crystal; symmetry; system; measured; method; remark; result
tetragonal chromium niobate; I4_1md, No. 109; -; -; r2SCAN+U; not an altermagnet; "spin polarisation of a current along its best direction 0.00 %; largest altermagnetic splitting 0.00 eV; mean altermagnetic splitting 0.000 eV"
Mg2O(CN2); P63/mmc; -; -; r2SCAN+rVV10; -; formation energy -1.50 eV/atom
tetragonal strontium cobalt nitride (Sr2CoN2); I4/mmm, No. 139; -; -; r²SCAN; -; "density 4.70 g/cm³; energy above competing phases -3 meV/atom; cohesive energy 4.26 eV/atom"
ScGa4N5; P3m1; -; -; r²SCAN; the magnetic order is undecided; net magnetic moment 0.00 μB/atom
cubic calcium chromium selenide (CaCr2Se4); Fd-3m, No. 227; -; -; HSE; -; calculated band gap 1.76 eV
Mn2O3; Pbca; -; formation enthalpy = -961.5 kJ/mol (powder, 298.15 K, solid-state emf); r2SCAN+U; -; formation energy -2.02 eV/atom
orthorhombic hafnium silicide (Hf3Si5); Cmcm, No. 63; treated as non-magnetic; -; r²SCAN; -; volume 16.4 Å³/atom
ZnHf2O5; Cmcm; (110) surface; -; r²SCAN; -; ionization energy 7.09 eV
Hf2S5; Cmcm; -; -; r2SCAN+rVV10; -; formation energy -1.50 eV/atom
monoclinic Ge5Te3; C2/m, No. 12; -; -; r2SCAN+rVV10; -; "density 5.30 g/cm³; energy above competing phases 45 meV/atom; cohesive energy 3.48 eV/atom; states at Fermi level 0.04 per eV per atom"
hexagonal strontium scandium iridium oxide (SrSc2IrO6); P6_3/m, No. 176; -; -; r²SCAN; -; formation energy -2.73 eV/atom
cubic Ba2GeO6Sn; Fm-3m, No. 225; -; -; r²SCAN; -; volume 13.0 Å³/atom
cubic magnesium titanium selenide (MgTi2Se4); Fd-3m, No. 227; -; -; r²SCAN; -; "shear modulus 23 GPa; Young's modulus 62 GPa"
trigonal titanium iridium oxide (TiIrO4); P-3m1, No. 164; -; -; r²SCAN; -; formation energy -1.87 eV/atom
Sr2TaP2; P42/mnm; -; -; r²SCAN; -; formation energy -0.89 eV/atom
tetragonal barium iridium oxide (Ba3Ir5O15); P4/mbm, No. 127; -; -; r²SCAN; -; "shear modulus 86 GPa; Young's modulus 226 GPa"
rhombohedral B2GeMgO6; R-3, No. 148; -; -; AFQMC on cohesion (against r2SCAN); -; correction by AFQMC to the cohesive energy -0.02 eV per atom
orthorhombic gallium titanium nitride (GaTiN2); Pnma, No. 62; -; -; r²SCAN; -; volume 11.2 Å³/atom
Sr4Sb2O9; P21/c; -; -; GW (G0W0 from r2SCAN); -; calculated band gap 4.45 eV
Ca2La2O5; C2/m; -; -; r²SCAN; -; calculated least direct gap 2.52 eV
monoclinic cobalt nickel boride (Co2Ni4B); C2/m, No. 12; -; -; r²SCAN; -; formation energy -0.09 eV/atom
monoclinic Fe4Hf2ScSn4Ti; Pm, No. 6; -; -; r²SCAN; -; "shear modulus 56 GPa; Young's modulus 142 GPa"
triclinic B2O5Si; P-1, No. 2; treated as non-magnetic; -; r2SCAN+rVV10; -; calculated least direct gap 6.93 eV
Fe3MoO6; R-3; -; -; HSE; -; volume 10.9 Å³/atom